ordered TiSTe0.75Se0.25, freestanding sheet by DFT-LDA -> average nearest-neighbor distance 2.470 Å, thickness t measured between outermost atomic centres 3.190 Å, lattice constant a 6.872 Å, Ti-site bond length averaged over the 6 nearest neighbours 2.530 Å
PbGeSe3 in P3m1 by rVV10 -> density of states within about 0.2 eV of the Fermi energy 0.436 states/eV per atom, Hill shear modulus 8.85 GPa, E_VRH 24.89 GPa, elastic tensor component C11 68.17 GPa, elastic tensor component C12 30.17 GPa, elastic tensor component C13 37.12 GPa
ordered Ga0.5Al0.5As in #156, -1.6% biaxial strain in the (0001) plane by mBJ -> computed bandgap energy 1.7 eV
ZrSnSe4, sheet, +1.2% uniaxial strain in its plane, at right angles to a shortest lattice vector by GGA-PBEsol -> lateral strain ε_lat (in-plane) -0.236 %
Mg2TiO4 (magnesium orthotitanate) in #91, -4.5% biaxial strain in the (001) plane by PBE0 -> computed bandgap energy 5.9 eV
Cd2ZnF6 in #71 by GGA-PBE -> computed bandgap energy 3.1 eV
CdGe2Br6 in #164 by GLLB-SC -> computed bandgap energy 3.7 eV
HfWCN in #156 by SevenNet-l3i5 (machine-learned potential) -> minimum optical phonon frequency ω_min at the Γ point (imaginary modes negative) 112.4 cm⁻¹
body-centered cubic titanium by GFN1-xTB (tight binding) -> V/N 18 Å³ per atom; vs lab value: volume 17.68 Å³/atom (298 K, diffraction)
HfTa4C5 (tetratantalum hafnium pentacarbide) in #166 by GGA-PBEsol (remark: without LO-TO splitting) -> ω_max(Γ) 687 cm⁻¹
SnSi4C5 in P3m1 by PBE+D3 -> direction-averaged hole mass mh (harmonic mean) 0.600 m_0
ordered Mg0.5Zn0.5O in #166, -1% uniaxial strain along [0001] by rigid-ion Morse (force field) -> E_strain 0.817 meV/atom, σ (uniaxial, tension positive) -2.801 GPa
Al4AsSb3 in I-42m, +1.2% biaxial strain in the (001) plane by SCAN -> V/N 28 Å³ per atom
AsZrN2Cl in #119 by r²SCAN -> formation energy -0.4 eV/atom
marcasite-type FeSe2 in Pnnm by GGA-PBE (remark: doubtful) -> lattice constant a 4.809 Å, b-axis length 5.788 Å, cell parameter along the c axis 3.606 Å, theoretical density 7.075 g/cm^3, average nearest-neighbor distance 2.372 Å, min. Fe–1NN distance 2.372 Å; vs lab value: a = 4.8, b = 5.782, c = 3.583 Å (diffraction, on the paper's own axes), density 7.134 g/cm³ (ferroselite, 298 K, X-ray cell volume)
ordered In0.6Al0.4As in #44 by GGA-PBEsol -> electron band mass 0.04 m_0
TiCo2Ni in #123, +1.6% biaxial strain in the (100) plane, other dimensions held by GGA-PBEsol -> net magnetic moment μ 0.4 μB per atom
Nb3W3C5 in #8, +1.6% biaxial strain in the (001) plane, other dimensions held by SevenNet-l3i5 (machine-learned potential) -> E_strain 8.627 meV/atom, average in-plane stress (tensile positive) 7.015 GPa
Bi2ScAlO6 in #123 by revTPSS (remark: doubtful) -> direction-averaged hole mass mh (harmonic mean) 1.387 m_0
Zr2PtSe6, freestanding sheet by HSE -> computed bandgap energy 1.2 eV
ScInSe2Te, freestanding sheet by GGA-PBEsol (remark: without LO-TO splitting) -> ω_max(Γ) 266 cm⁻¹
HfTaNb2Si8 in Imm2 by GGA-PBEsol -> V/N 15 Å³ per atom
MnCoPt3Ni3 in #115, -1.5% biaxial strain in the (001) plane by GGA-PBEsol -> density of states within about 0.2 eV of the Fermi energy 1.331 states/eV per atom, spin polarization around the Fermi energy -47.28 %, max. atomic spin moment ms 3.004 μ_B
Mo2N in R-3m by r2SCAN+D3(BJ) -> density of states within about 0.2 eV of the Fermi energy 0.535 states/eV per atom, average electron speed at the Fermi level 4.109 10⁵ m/s